[r2SCAN+rVV10] BaRhAuSb2 (space group P4/nmm): V/N = 24.3 Å^3/atom
[r2SCAN meta-GGA] SmRhIn (space group P-62m): V/N = 21.8 Å^3/atom [lab value: volume = 21.57 Å³/atom (diffraction)]
[r2SCAN meta-GGA] Gd(SeO3)Br (space group Pnma): V/N = 20.1 Å^3/atom
[r2SCAN+rVV10] C18H10CuN4O4 (space group P-1): V/N = 9.8 Å^3/atom
[r2SCAN meta-GGA] LaCrAs2 (space group R-3m): V/N = 22.2 Å^3/atom
[r2SCAN meta-GGA] Sr2PtZn2 (space group C2/m): V/N = 26.5 Å^3/atom
[r2SCAN+U] KCdUCl6 (space group P-31c): V/N = 32.1 Å^3/atom
[r2SCAN meta-GGA] Li4Cd2Sn (space group R-3m): V/N = 18.5 Å^3/atom
[r2SCAN meta-GGA] YAgO3 (space group Pbcm): V/N = 13.2 Å^3/atom
[r2SCAN+rVV10] Li2SrUTe4 (space group P2/m): V/N = 30.6 Å^3/atom
[r2SCAN meta-GGA] Sc4In2O (space group I4/mmm): V/N = 20.5 Å^3/atom
[r2SCAN meta-GGA] Sc2AgAl3 (space group P-6m2): V/N = 18.5 Å^3/atom
[r2SCAN+rVV10] cesium bismuth telluride (space group C2/m): V/N = 37.0 Å^3/atom [lab value: volume = 36.49 Å³/atom (293 K, diffraction)]
[r2SCAN meta-GGA] YbNi3Ga2 (space group P6/mmm): V/N = 14.6 Å^3/atom
[r2SCAN meta-GGA] Sc2V4Si5 (space group Ibam): V/N = 14.4 Å^3/atom
[r2SCAN+rVV10] UTeI (space group Pmmn): V/N = 41.2 Å^3/atom